Computed values

| Formula | Space group | Case | Functional | Remark | Calculated band gap [eV] | experiment |
|---|---|---|---|---|---|---|
| ZnTa2O6 | P42/mnm | -3% uniaxial strain along [001] | r2SCAN | - | 3.46 | unstrained ZnTa2O6 (Pbcn): band gap = 4.36 eV |
| Si | Ia-3 | at 1.5 GPa | HSE06 | - | 0.00 | Si (Ia-3) at ambient pressure: band gap = 0.03 eV (far-infrared transmission) |
| skippenite (Bi2Se2Te) | R-3m | +2.4% shear strain between [1-100] and [11-20] | TASK | - | 1.44 | unstrained Bi2Se2Te (alloy, R-3m): band gap = 0.25 eV (ARPES at 10-80 K) |
| trigonal Cd1 Se1 Te1 Zn1 | P3m1, No. 156 | - | r2SCAN+D3(BJ)+SOC | - | 0.43 | - |
| rhombohedral Al2 Ca3 Se6 | R3, No. 146 | - | rSCAN | - | 2.13 | - |
| tetragonal Ge1 Mn1 Na2 S4 | I-4, No. 82 | - | HISS | - | 4.07 | - |
| half-Heusler ZrCoBi | - | -1% uniaxial strain along [110] | PBEsol | - | 1.00 | - |
| cubic Ga8 Ni3 Pd1 | Pm-3m, No. 221 | - | PBEsol | - | 0.00 | - |
| monoclinic aluminum orthoniobate | P2/c, No. 13 | - | r2SCAN | - | 3.68 | - |
| monoclinic Al2 As6 B1 Ga1 In2 | Cm, No. 8 | - | GAM | doubtful: the gap is so narrow that the bands may be crossed or inverted | 0.05 | - |
| orthorhombic Ni1 Rh2 | Immm, No. 71 | on the lattice of IrRh2 | HSE06 | - | 0.00 | - |
| CdAs2O6 | P-31m | - | PBEsol | - | 2.13 | - |
| HfSnS3Se | Pm | on the lattice of TiSnS3Se | rev-vdW-DF2 | - | 0.00 | - |
| tetragonal C1 Ge2 Si5 | I-42m, No. 121 | +2.25% shear strain between [110] and [001] | HSE06 | - | 0.69 | - |
| K2HSCl | P21/m | - | r2SCANh | - | 4.75 | - |
| rhombohedral Al3 Ni1 Pt2 | R3m, No. 160 | +1% biaxial strain in the (11-20) plane, other dimensions held | r2SCAN | - | 0.00 | - |
| NaLiSO4 | I-4 | on the lattice of NaLiSeO4 | PBEsol | - | 5.19 | - |
| hexagonal Ge1 Hf1 Ni6 | P-6m2, No. 187 | - | HSE06 | - | 0.00 | - |
| monoclinic Ca1 O7 Sn2 Zr1 | C2, No. 5 | on the lattice of CaZrTi2O7 | DSH | - | 6.30 | - |
| tetragonal palladium monoxide | P4$_{2}$/mmc, No. 131 | +3% uniaxial strain along [001], other dimensions held | optB86b-vdW | - | 0.00 | unstrained PdO (P42/mmc): optical gap = 0.6 eV (298 K, diffuse reflectance) |
| cubic Au2 Cd1 La1 | Fm-3m, No. 225 | - | HSE12s | - | 0.00 | - |
| rhombohedral C1 Ti1 V1 | R-3m, No. 166 | - | SG4 | - | 0.00 | - |
| monoclinic lutetium dititanate | C2/m, No. 12 | - | HSE06 | - | 5.55 | - |
| orthorhombic Hg3 Se1 Te2 | Imm2, No. 44 | - | PBEsol | - | 0.00 | - |
| triclinic Ba2 S3 | P-1, No. 2 | - | DD-RSH-CAM | - | 3.07 | - |
| gamma-magnesium orthogermanate | - | at 6 GPa | HSE06@PBE | - | 5.40 | Mg2GeO4 (spinel, Fd-3m): optical gap = 5.1 eV (film, spectroscopic ellipsometry) |
| tetragonal Al1 Cu2 Ga1 Te4 | I-4, No. 82 | - | HSE06 | - | 1.63 | Al1 Cu2 Ga1 Te4 (alloy, I-42d): band gap = 1.65 eV (film, optical absorption) |
| β-Si3N4 | P63/m | +2.25% shear strain between [0001] and [1-100] | DD-RSH-CAM | - | 6.99 | unstrained Si3N4 (amorphous): band gap = 5.0 eV (stoichiometric) |
| tetragonal rhodium orthovanadate | I4$_{1}$md, No. 109 | on the lattice of RhTaO4 | MGGAC | - | 0.65 | - |
| monoclinic C1 Ta1 W1 | Cm, No. 8 | - | PBEsol | - | 0.00 | - |
| NaAg3HfS4 | P-43m | +1.12% shear strain between [001] and [110] | HSE06 | - | 2.40 | - |
| monoclinic N3 Ta4 V2 | C2/m, No. 12 | - | PBEsol+DMFT | - | 0.00 | - |